Computed values

Mg2Ni2Sn (#127)
functional: r²SCAN
volume: 16.6 Å^3/atom

AcGaGe (I41md), (112) surface
functional: r²SCAN
γ_surf: 0.77 J m⁻²

K3RhF6 (#14)
functional: r²SCAN
net magnetization: 0.00 μB per atom

Os(0001) at 90 °C and 10000 Pa
functional: RPBE
remark: counted from water less hydrogen
ΔE_O: -0.02 eV

sederholmite (nickel monoselenide), (10-11) surface
functional: r²SCAN
remark: may be polar
γ_surf: 0.77 J m⁻²

solid solution of 8 mol% GaSb in GaAs, Mg-doped at a level of 10^19.35 cm⁻³, grown under hydrogen (10^−1 bar, 500 °C, anion share 0.6) and thermally annealed at 400 °C
functional: VASP (PBEsol)
base-10 logarithm of the hole concentration per cm³: 19.35
acceptor ionization energy: 0.0194 eV
log₁₀ of the solute saturation concentration in cm⁻³: 18.80
thermodynamic supersaturation: 0.155 eV

B19 TiAu
functional: r²SCAN+rVV10
volume: 16.6 Å^3/atom
measured: TiAu (Pm-3m): volume = 17.23 Å³/atom (diffraction)

lone Sn in HfO2 at Δμ(O) = −4 eV
functional: VASP (PBEsol, Makov-Payne)
remark: Fermi level 2 eV below the conduction edge
energy of formation: 2.47 eV

SrSn2Br6 (#12)
functional: HSE
theoretical bandgap energy: 3.48 eV

WS2, doped with 10^20.38 cm⁻³ Nb, grown at 900 °C with anion share 0.75
functional: our DFT code (r²SCAN)
base-10 logarithm of the hole concentration per cm³: 20.38
acceptor ionization energy: 0.110 eV
thermodynamic supersaturation: -0.214 eV

NaLa2H2S2 (#166)
functional: r²SCAN
volume: 21.1 Å^3/atom

Er2MgNi2 (#65)
functional: GGA-PBEsol
remark: 4f moments left out
net magnetization: 0.00 μB per atom

PrNi2Sb2(100) surface (#129)
functional: RPBE
DFT-RPBE CH3 adsorption energy: 0.57 eV
ΔE_C (RPBE): 2.84 eV
RPBE adsorption energy of C relative to that of CH3: 2.27 eV

TlAc2I2 (R-3m)
functional: vdW-DF3-opt2
net magnetization: 0.00 μB per atom

Ca2AuN (#63)
functional: GGA-PBE
formation energy per atom: -0.80 eV per atom

rocksalt cerium(III) nitride, spin-unpolarized
functional: GGA-PBE
volume: 16.1 Å^3/atom
measured: CeN (Fm-3m): volume = 15.73 Å³/atom (diffraction)

Ra2CaF6 (P-3)
functional: r²SCAN
theoretical E_g^dir: 7.26 eV

Li2LaIrH8 (P-3)
functional: HSE
theoretical E_g^dir: 3.43 eV

Si: the Si(001) surface with 1 B, 1 P and 3 H added, and 1 Si removed, structure 24be63
functional: our DFT code (PBEsol)
energy difference ΔE with respect to the starting configuration: 0.72 eV

ilmenite-type ZnSiO3 (R-3)
functional: r²SCAN
net magnetization: 0.00 μB per atom

Mg2Pt (I4/mcm)
functional: r²SCAN
mass density: 7.21 g/cm^3
signed distance to the hull of all other phases (positive above): -18 meV atom⁻¹
cohesive energy: 3.77 eV per atom
total density of states (TDOS) at E_F: 0.23 per eV per atom

ilmenite-type sodium metaniobate
functional: r²SCAN
formation energy per atom: -2.74 eV per atom
measured: NaNbO3 (orthorhombic perovskite, Pbcm): formation enthalpy = -1299 kJ/mol (powder, 298 K, oxide melt solution calorimetry with thermochemical cycle)

NaCl-type scandium(II) oxide(210) surface
functional: GGA-PBE
vacuum work function: 2.81 eV

AcThB2C2 (#10)
functional: r²SCAN
volume: 16.8 Å^3/atom